PBE+D3 predicts that ordered Cs$_{0.5}$Rb$_{0.5}$O(1 0 0) surface [#44] (t$_{film}$ = 8.4 Å) has a computed lowest direct band-gap energy E$_{dir}$ of 0.942 eV.
DFT (LDA) predicts that CSi$_3$(11$\bar{2}$0) surface [#156] (t$_{film}$ = 6.7 Å) has a computed lowest direct band-gap energy E$_{dir}$ of 0.550 eV.
DFT (PBEsol) predicts that rhombohedral LaAlO$_3$(11$\bar{2}$0) surface (t$_{film}$ = 8.0 Å) has a computed lowest direct band-gap energy E$_{dir}$ of 3.845 eV. In the lab, bulk LaAlO3 (perovskite, R-3c) shows a band gap of 5.6 eV.
vdW-DF-cx gives LaYO3 [P3m1] a computed lowest direct band-gap energy E$_{dir}$ of 4.385 eV.
DFT (LDA) gives YInTeSe [#160] (remark: doubtful: the gap is so narrow that the bands may be crossed or inverted) a computed lowest direct band-gap energy E$_{dir}$ of 1.007 eV.
DFT (PBE) predicts that ordered Hf$_{0.5}$Zr$_{0.5}$O$_2$(1 1 0) surface [#88] (t$_{film}$ = 7.2 Å) has a computed lowest direct band-gap energy E$_{dir}$ of 3.697 eV.
HSE06@PBE gives cubic Mg$_2$Ge(1 1 1) surface (t$_{film}$ = 11.1 Å) a computed lowest direct band-gap energy E$_{dir}$ of 1.231 eV. Measurements on bulk Mg2Ge (Fm-3m) find a smallest direct gap of 1.64 eV.
GLLB-SC gives alpha-GeS a computed lowest direct band-gap energy E$_{dir}$ of 1.981 eV. In the lab, it shows a smallest direct gap of 1.6 eV (single crystal, room-temperature absorption).